Calculated properties

1. weissbergite (TlSbS2), after r2SCAN+rVV10 structural relaxation: CAM-B3LYP computed band gap 4.38 eV [measured: band gap = 1.42 eV (thermal gap, conductivity vs temperature)]
2. RuO2 [Pa-3]: r2SCANh computed band gap 0.57 eV [measured: RuO2 (phase not stated): band gap = 0 eV (metallic, no gap)]
3. tetragonal Sr3Cu2Sc2O5S2 [I4/mmm], with r2SCAN cell and atomic positions: r2SCAN with its own U and V computed band gap 2.26 eV [measured: band gap = 3.3 eV (polycrystal, 295 K, diffuse reflectance)]
4. rhombohedral LuFe2O4 [R-3m]: HSEsol computed band gap 1.43 eV [measured: optical gap = 0.5 eV (roughly, the onset of charge transfer from Fe²⁺ to Fe³⁺, at an unstated temperature, from optical transmittance, on a single crystal)]
5. triclinic BaPd(IO3)4 [P1], with r2SCAN cell and atomic positions: HSE06 computed band gap 3.84 eV [measured: band gap = 1.97 eV (UV-vis diffuse reflectance)]
6. tetragonal PbTiO3 [P4mm], on the r2SCAN structure: PBE0 computed band gap 3.78 eV
7. monoclinic Zn2MoO4(TeO3) [P2_1], with r2SCAN cell and atomic positions: DD-RSH-CAM with spin-orbit coupling computed band gap 6.16 eV
8. 1T-PtS2 [P-3m1], on the r2SCAN+rVV10 structure: PBE0 (remark: it relaxed far from the starting structure) computed band gap 1.87 eV [measured: band gap = 0.95 eV]
9. orthorhombic Pd(IO3)2 [Pbca], after r2SCAN+rVV10 structural relaxation: LC-ωPBE computed band gap 8.52 eV
10. CdI2-type GeI2 [P-3m1], after r2SCAN+rVV10 structural relaxation: r2SCAN with spin-orbit coupling computed band gap 2.08 eV [measured: band gap = 2.59 eV (optical measurement)]
11. Cs2AgInCl6 double perovskite [Fm-3m], after r2SCAN+rVV10 structural relaxation: PBEsol-1/2 computed band gap 2.57 eV
12. triclinic Ti4O7 [P-1]: B3LYP computed band gap 1.76 eV [measured: Ti4O7 (phase not stated): optical gap = 0.25 eV (low-temperature phase, approximate, optical absorption onset)]